Task: estimate the DFT (LDA) result for Te substituting for S in 1T-HfS2 [P-3m1] (1 in 18).
Answer: calculated maximum bandgap in the neighbourhood of the Fermi energy 0.733 eV and calculated gap between the highest occupied and lowest unoccupied levels 0.733 eV
In the lab, undoped HfS2 (P-3m1) shows a band gap of 2.0 eV (indirect).

Q: What does hybrid DFT (HSE06) give for HfTiZr2O8 [P-1] (remark: doubtful: it includes the strain energy of another functional's geometry)?
A: The HfZrO4–TiZrO4 mixing energy (P21/c endmembers as reference) is 8.351 meV atom⁻¹.

Task: estimate the DFT (r2SCAN) result for a neutral Zn interstitial in Cd5Zn5S2Te8 [P1] (40-atom cell, from the pure elements).
Answer: formation energy 1.27 eV

Task: estimate the PET-OMat-S (machine-learned potential) result for ZnP2O6 [C2/c].
Answer: average volume per atom 12.0 Å^3/atom
In the lab, it shows a volume of 11.31 Å³/atom (diffraction).

Task: estimate the MEAM (force field) result for a neutral Fe interstitial in Fe [Fm-3m] (27-atom cell, from the pure elements).
Answer: formation energy 5.52 eV

Task: estimate the DFT (PBEsol) result for the (110) surface of tetrataenite (FeNi) (8.7 Å thick).
Answer: vacuum work function 4.72 eV

Q: What does DFT (PBEsol) give for Sb at the Sn position (Sb_Sn) (site 3 of 3) in Sn3PtSe8 [P2/m] (on 1 of 6 sublattice sites) (remark: doubtful: it includes the strain energy of another functional's geometry)?
A: The energy of substitution is 0.70 eV.

Task: estimate the DFT (LDA) result for TaVS4 [P-6m2].
Answer: electronic DOS in a window of about ±0.4 eV centered on the Fermi energy 0.640 states/eV per atom, spin polarization near the Fermi level -5.93 % and largest local spin magnetic moment μ_spin 0.507 μ_B

Task: estimate the DFT (r2SCAN) result for Si at the C position (Si_C) (site 2 of 2) in TiMoCN [P3m1] (on 1 of 8 sublattice sites).
Answer: electronic DOS in a window of about ±0.4 eV centered on the Fermi energy 0.473 states/eV per atom

Q: What does rev-vdW-DF2 give for PtNiCuAl3 [R3m]?
A: The electronic DOS in a window of about ±0.4 eV centered on the Fermi energy is 0.506 states/eV per atom.

Task: estimate the DFT (r2SCAN) result for WSiC2 [P3m1].
Answer: electronic DOS in a window of about ±0.4 eV centered on the Fermi energy 0.369 states/eV per atom

Q: What does HSE06@PBE give for a neutral In antisite on the Ga site (In_Ga) in InGaS2 [P-6m2] (cell size N_atoms = 32)?
A: The calculated maximum bandgap in the neighbourhood of the Fermi energy is 1.826 eV and the calculated gap between the highest occupied and lowest unoccupied levels is 1.826 eV.